Calculated properties

Q: What does DFT (r2SCAN) give for CrNO4 (Cmcm, no. 63)?
A: The volume is 13.6 Å³/atom.

Task: estimate the GW (G0W0@PBEsol) result for P-gold monobromide (under uniaxial strain of +2% in the [100] direction).
Answer: theoretical smallest direct gap 2.523 eV

When Mo (Im-3m) is measured, the volume is 15.57 Å³/atom (diffraction).
Task: estimate the revPBE result for molybdenum.
Answer: volume 16.0 Å³/atom

Q: What does GW (G0W0@PBE) give for HgMgS2 (P3m1) (-2% uniaxial strain along [0001])?
A: The theoretical smallest direct gap is 1.405 eV.

Task: estimate the HSE06@PBE result for InGaAlP3 (P3m1) (started as P3m1 (form 1)).
Answer: theoretical band gap 1.71 eV

Q: What does rev-vdW-DF2 give for AlB3N4 (Pmm2, no. 25) (pressurized to 2 GPa)?
A: The lattice constant a is 2.640 Å, the lattice constant b is 6.089 Å, the lattice constant c is 4.711 Å, the density is 2.531 g/cm³, the mean distance to the nearest neighbour is 1.500 Å and the shortest distance from N to its first shell of neighbours is 1.366 Å.

Q: What does hybrid DFT (HSE06) give for ordered Mg0.5Cd0.25Zn0.25O (P4/mmm, no. 123)?
A: The theoretical band gap is 1.83 eV.

Task: estimate the DFT (PBEsol) result for Al6Sb5As (Pm, no. 6) (under uniaxial strain of +1.5% in the [100] direction).
Answer: hole mass (harmonic mean over directions) 0.170 m_e, energy relative to the unstrained cell 1.582 meV/atom and uniaxial stress, positive in tension 1.210 GPa